| Formula | Symmetry | Case | measured | Functional | Remark | Volume [Å³ per atom] |
|---|---|---|---|---|---|---|
| calcite-type GaBO3 | R-3c | +1.6% uniaxial strain along [0001] | unstrained GaBO3 (R-3c): volume = 8.53 Å³/atom (100 K, diffraction) | LDA | - | 8.6 |
| orthorhombic Nb2CN | Pmma | - | - | r²SCAN+SOC | - | 10.9 |
| orthorhombic Rh5Sn | Cmmm | - | - | HISS | - | 14.3 |
| tetragonal La2FeAlO6 | I4/m | (001) biaxial strain, ε = -1.5% | - | r2SCAN | not the ground state | 11.3 |
| rhombohedral ZnIn4N4S | R3m | - | - | r²SCAN+SOC | - | 16.3 |
| hexagonal ZrPd2Ga | P6_3/mmc | - | - | HSE06 | - | 17.0 |
| monoclinic Zr4Sc2C3 | C2/m | - | - | r²SCAN+rVV10 | - | 17.2 |
| Au3Sn | Pmmn | - | - | PET-OMAD-S (machine-learned potential) | - | 18.4 |
| MgZnY4O8 | F-43m | - | - | r²SCAN+D3(BJ) | - | 14.1 |
| tetragonal SrAgZnGa2 | I-4m2 | - | - | PBEsol | - | 20.5 |
| tetragonal WRu4Al3 | I4/mmm | - | - | LDA | - | 13.3 |
| TiGaTa2C4 | P2/m | - | - | PET-MAD-S 1.6 (machine-learned potential) | - | 10.8 |
| hexagonal AuAg3 | P6_3/mmc | - | - | EAM (force field) | - | 16.9 |
| rhombohedral Li3AgCl4 | R3m | - | - | r²SCAN50+SOC | - | 21.7 |
| 2H-WS2 | - | (0001) biaxial strain, ε = -2% | unstrained WS2 (P63/mmc): volume = 17.68 Å³/atom (diffraction) | r²SCAN+D3(BJ) | - | 17.4 |
| monoclinic InGa2AlSb4 | C2/m | - | - | r²SCAN+SOC | - | 25.0 |